crystal; symmetry; case; method; remark; magnetic moment [μB per atom]; experimental value
TaTiV2Pd12; I4/mmm; -; r2SCAN meta-GGA; -; 0.2; -
Ba₃Fe₂SnO₉; P3̄m1; -; r2SCAN meta-GGA; -; 0.5; -
HoFe₃Cu₂; P6/mmm; -; r2SCAN meta-GGA; -; 1.9; -
Pt₅PdCo₆; Immm; biaxially strained by +0.8% in the (001) plane; r2SCAN meta-GGA; -; 1.2; -
PtNi6Cu; P4/mmm; -; OFR2; -; 0.5; -
NaAgRuCl₆; P312; -; r2SCAN meta-GGA; -; 0.2; -
Ni3Co; P63/mmc; -; optPBE-vdW; -; 0.9; Ni3Co (alloy, Fm-3m): saturation moment per atom = 0.9625 μB (magnetic induction)
CoNi2Pd; P4/mmm; -2% biaxial strain in the (001) plane; WC; -; 0.8; -
W₂Co₈NiGa; P3m1; -; TM; -; 0.8; -
CsCrSO₆; P312; ↑↑↓ spin order; r2SCAN meta-GGA; -; 0.0; -
ordered W₀.₅Mo₀.₅IrCo₂; Amm2; -; optB88-vdW; -; 0.2; -
MgBeMn2Te4; R3m; -; HSE06 hybrid DFT; not the ground state; 1.2; -